We ran DFT (r2SCAN) on TiFeSn in Pnma, orthorhombic and found that its maximum sphere-projected spin moment is 2.62 μB, its avg. spin splitting (VBM − 1 eV to VBM) is 0.078 eV, its avg. spin splitting (CBM to CBM + 1 eV) is 0.048 eV, its highest degree of spin polarisation of an electric current is 7 % and its energy difference E_non-AM − E_AM between the most stable non-altermagnetic and altermagnetic orders is 14 meV per magnetic atom.
We ran r²SCAN+rVV10 on Tl3Bi3NpS8 in R-3m, rhombohedral and found that its maximum sphere-projected spin moment is 2.95 μB.
We ran DFT (r2SCAN) on TaCo6Zn5 in Cmmm, orthorhombic and found that its maximum sphere-projected spin moment is 1.31 μB and its energy difference E_non-AM − E_AM between the most stable non-altermagnetic and altermagnetic orders is -36 meV per magnetic atom.
We ran DFT (r2SCAN) on NaGdO2 in I41/amd, tetragonal and found that its maximum sphere-projected spin moment is 6.86 μB.
When Ta2Fe3Si in P63/mmc, hexagonal is calculated with DFT (r2SCAN), the maximum sphere-projected spin moment is 2.13 μB and the energy difference E_non-AM − E_AM between the most stable non-altermagnetic and altermagnetic orders is -235 meV per magnetic atom.
When C8H10Mn3N8O10 in P21/c, monoclinic is calculated with r²SCAN+rVV10, the maximum sphere-projected spin moment is 4.23 μB, the avg. spin splitting (VBM − 1 eV to VBM) is 0.014 eV, the avg. spin splitting (CBM to CBM + 1 eV) is 0.010 eV and the energy difference E_non-AM − E_AM between the most stable non-altermagnetic and altermagnetic orders is 0.4 meV per magnetic atom.
When Tl2CeSnTe4 in P2/m is calculated with r²SCAN+rVV10, the maximum sphere-projected spin moment is 0.83 μB.
We ran DFT (r2SCAN) on MoCo2Rh in Amm2 and found that its maximum sphere-projected spin moment is 1.59 μB.
We ran DFT (r2SCAN) on Sc4HfGa5 in P4/mmm, tetragonal and found that its maximum sphere-projected spin moment is 0.29 μB.
We ran DFT (r2SCAN) on double hexagonal close-packed Y and found that its maximum sphere-projected spin moment is 0.42 μB.
We ran r²SCAN+U on CaMn(SO4)2 in C2/m, monoclinic and found that its maximum sphere-projected spin moment is 4.24 μB.
We ran DFT (r2SCAN) on Gd2W2O9 in Pbcn and found that its maximum sphere-projected spin moment is 6.83 μB and its energy difference E_non-AM − E_AM between the most stable non-altermagnetic and altermagnetic orders is 0.0 meV per magnetic atom.
We ran r²SCAN+U on Cs2BaU2O7 in I4/mmm, tetragonal and found that its maximum sphere-projected spin moment is 0.85 μB.
When YTiAu4 in P4/mmm, tetragonal is calculated with DFT (r2SCAN), the maximum sphere-projected spin moment is 0.62 μB.
Measurements on Sr2CoTeO6 (P21/c) find an ordered moment of 2.15 μB (for Co, at 2.9 K, by neutron diffraction, on a powder). We ran r²SCAN+U on Sr2CoTeO6 in P-1, triclinic and found that its maximum sphere-projected spin moment is 2.61 μB.
When HfFe in Pm-3m, cubic is calculated with DFT (r2SCAN), the maximum sphere-projected spin moment is 0.92 μB.
When PdVTe4 in Cm, monoclinic is calculated with r²SCAN+rVV10, the maximum sphere-projected spin moment is 1.45 μB.
When CuZnPu2O8 in Cmmm is calculated with r²SCAN+U, the maximum sphere-projected spin moment is 1.93 μB.
When Nb4FeBi2 in I4/mcm is calculated with DFT (r2SCAN), the maximum sphere-projected spin moment is 2.45 μB.
When La21Mn8C12Sb7 in Fm-3m, cubic is calculated with DFT (r2SCAN), the maximum sphere-projected spin moment is 2.38 μB.
When Ca3CoN3 in Cmcm, orthorhombic is calculated with DFT (r2SCAN), the maximum sphere-projected spin moment is 1.38 μB.
We ran r²SCAN+rVV10 on C12H8MnN2Se3Sn in P-1 and found that its maximum sphere-projected spin moment is 4.10 μB.
When UAsP in P4/nmm, tetragonal is calculated with DFT (r2SCAN), the maximum sphere-projected spin moment is 1.80 μB.
When Rb3Mn2Cl8 in C2/m, monoclinic is calculated with r²SCAN+U+rVV10, the maximum sphere-projected spin moment is 4.06 μB.
When TiVZn in P21/m, monoclinic is calculated with DFT (r2SCAN), the maximum sphere-projected spin moment is 1.31 μB.
We ran r²SCAN+U on KEuMnO3 in Cmcm, orthorhombic and found that its maximum sphere-projected spin moment is 6.09 μB and its energy difference E_non-AM − E_AM between the most stable non-altermagnetic and altermagnetic orders is -28 meV per magnetic atom.
When Rb3KRu2O8 in P-3m1 is calculated with DFT (r2SCAN), the maximum sphere-projected spin moment is 0.79 μB.
We ran r²SCAN+rVV10 on MgMnTe4 in P21/c, monoclinic and found that its maximum sphere-projected spin moment is 4.40 μB, its avg. spin splitting (VBM − 1 eV to VBM) is 0.051 eV, its avg. spin splitting (CBM to CBM + 1 eV) is 0.075 eV and its energy difference E_non-AM − E_AM between the most stable non-altermagnetic and altermagnetic orders is 0.3 meV per magnetic atom.
We ran DFT (r2SCAN) on KCaPdF6 in Imma, orthorhombic and found that its maximum sphere-projected spin moment is 0.60 μB, its avg. spin splitting (VBM − 1 eV to VBM) is 0.004 eV, its avg. spin splitting (CBM to CBM + 1 eV) is 0.004 eV and its energy difference E_non-AM − E_AM between the most stable non-altermagnetic and altermagnetic orders is 0.0 meV per magnetic atom.
We ran r²SCAN+U on FrMnAlF6 in Imma, orthorhombic and found that its maximum sphere-projected spin moment is 4.23 μB, its avg. spin splitting (VBM − 1 eV to VBM) is 0.006 eV, its avg. spin splitting (CBM to CBM + 1 eV) is 0.011 eV and its energy difference E_non-AM − E_AM between the most stable non-altermagnetic and altermagnetic orders is 0.0 meV per magnetic atom.
When A-site-ordered perovskite SrCu3Ti4O12 is calculated with r²SCAN+U, the maximum sphere-projected spin moment is 0.69 μB.
We ran r²SCAN+U on CoMn2SiO4 in Cm, monoclinic and found that its maximum sphere-projected spin moment is 4.03 μB.